Simulation summary

hexagonal GaTe was studied in r2SCAN+rVV10, where its volume equals 30.4 Å^3/atom. Experiment gives GaTe (C2/m) a volume of 29.94 Å³/atom (diffraction).